Simulation summary

GaAl₅As₄Sb₂ (P1, no. 1), biaxially strained by -2% in the (100) plane by DFT-LDA -> directionally averaged hole effective mass (harmonic mean) 0.171 m_e
AlGaSc₂O₆ (P-6m2, no. 187), pressurized to 16 GPa by GLLB-SC -> directionally averaged hole effective mass (harmonic mean) 1.260 m_e
Al5P2As2Sb (R3m) by DFT (PBE) -> directionally averaged hole effective mass (harmonic mean) 0.280 m_e
VTiO₄ (P2₁/m, no. 11) by PBE+U (remark: doubtful) -> directionally averaged hole effective mass (harmonic mean) 5.309 m_e
ReSrH₉ (P6₃/mmc, no. 194) by DFT-LDA -> directionally averaged hole effective mass (harmonic mean) 0.512 m_e
Sn₂Ge₂SSe₃ (Pm, no. 6), +1.8% [010]/[001] shear strain by DFT-LDA -> directionally averaged hole effective mass (harmonic mean) 0.344 m_e, strain energy 0.390 meV/atom, shear stress τ 0.300 GPa
Sb4GaVO10 (Cm), -1.6% biaxial strain in the (001) plane by DFT-LDA (remark: doubtful) -> directionally averaged hole effective mass (harmonic mean) 2.821 m_e
HfF₂Br₂ (Cmmm, no. 65) by GLLB-SC (remark: doubtful) -> directionally averaged hole effective mass (harmonic mean) 1.483 m_e
α-aluminium oxide (R-3c, no. 167), biaxially strained by -2.4% in the (0001) plane by DFT (PBE) -> directionally averaged hole effective mass (harmonic mean) 1.232 m_e, strain energy 18.64 meV/atom, avg. in-plane stress (+ = tension) -14.34 GPa
Na₂GeO₃ (sodium metagermanate) (Cmc2₁, no. 36), pressurized to 15 GPa by r2SCAN meta-GGA (remark: doubtful) -> directionally averaged hole effective mass (harmonic mean) 3.128 m_e
GeZn₂O₃ (P6₃mc, no. 186) by DFT (PBE) -> directionally averaged hole effective mass (harmonic mean) 2.957 m_e
MoHfLi₂O₆ (R3, no. 146) by DFT (PBE) -> directionally averaged hole effective mass (harmonic mean) 2.103 m_e
CrCl₃ (chromium trichloride), atomically thin sheet by r2SCAN meta-GGA -> directionally averaged hole effective mass (harmonic mean) 3.238 m_e, largest single-site spin moment (m_max) 2.920 μB
GeSnS₂Se₂, atomically thin sheet by DFT (PBEsol) -> directionally averaged hole effective mass (harmonic mean) 0.413 m_e
NbScSr₂O₆ (P4/mmm, no. 123) by PW91 (remark: doubtful) -> directionally averaged hole effective mass (harmonic mean) 1.496 m_e
SnZnO₂ (P4mm, no. 99), pressurized to 2 GPa by PBE+D3(BJ) (remark: doubtful) -> directionally averaged hole effective mass (harmonic mean) 0.600 m_e
NbTaY₂O₈ (C2, no. 5) by DFT (PBEsol) -> directionally averaged hole effective mass (harmonic mean) 1.797 m_e
ZrGeO4 (P-4m2) by DFT (PBEsol) (remark: doubtful) -> directionally averaged hole effective mass (harmonic mean) 1.544 m_e
ordered MoSe₁.₅Te₀.₅ (P3m1, no. 156), biaxially strained by -1.2% in the (0001) plane by PBE+D2 -> directionally averaged hole effective mass (harmonic mean) 1.303 m_e
GaTiCl₆ (R3, no. 146) by DFT-LDA (remark: doubtful: the gap is so narrow that the bands may be inverted) -> directionally averaged hole effective mass (harmonic mean) 2.264 m_e
LiInPI (R3m) by DFT (PBE) -> directionally averaged hole effective mass (harmonic mean) 0.314 m_e
Mg₃PAs (Cmme, no. 67) by DFT (PBEsol) -> directionally averaged hole effective mass (harmonic mean) 0.469 m_e
AlGaO₃ (Pmn2₁, no. 31), biaxially strained by +1% in the (001) plane by DFT-LDA (remark: doubtful) -> directionally averaged hole effective mass (harmonic mean) 2.479 m_e
ordered ZnS₀.₅Se₀.₅ (P-4m2, no. 115), biaxially strained by +1.5% in the (001) plane by GLLB-SC -> directionally averaged hole effective mass (harmonic mean) 0.332 m_e
defect antifluorite CoLi₆O₄ by LDA+U -> directionally averaged hole effective mass (harmonic mean) 2.941 m_e, largest single-site spin moment (m_max) 2.525 μB
orthorhombic silicon(IV) selenide by PBE+D3 -> directionally averaged hole effective mass (harmonic mean) 1.353 m_e
Ni₃TeO₆ (trinickel tellurate) (R3, no. 146), biaxially strained by -1% in the (0001) plane by r2SCAN meta-GGA -> directionally averaged hole effective mass (harmonic mean) 3.800 m_e, largest single-site spin moment (m_max) 1.662 μB, strain energy 2.310 meV/atom, avg. in-plane stress (+ = tension) -3.461 GPa [measured: unstrained Ni3TeO6 (R3): ordered moment = 2.03 μB (for Ni, neutron powder diffraction)]
cubic perovskite potassium trifluoronickelate (Pm-3m, no. 221) by PBE+U (remark: doubtful) -> directionally averaged hole effective mass (harmonic mean) 6.172 m_e
SnSi5C6 (Cm), +1.2% biaxial strain in the (001) plane by GFN1-xTB (tight binding) -> directionally averaged hole effective mass (harmonic mean) 0.886 m_e, strain energy 3.533 meV/atom, avg. in-plane stress (+ = tension) 4.089 GPa
MgZnO2 (C2/m), +3% biaxial strain in the (001) plane by DFT (PBEsol) -> directionally averaged hole effective mass (harmonic mean) 1.525 m_e, strain energy 14.75 meV/atom, avg. in-plane stress (+ = tension) 7.729 GPa
Sn₃MgO₄ (P4mm, no. 99) by r²SCAN+rVV10 -> directionally averaged hole effective mass (harmonic mean) 0.904 m_e
InCu₂ScO₄ (C2/m, no. 12) by GLLB-SC (remark: doubtful) -> directionally averaged hole effective mass (harmonic mean) 3.106 m_e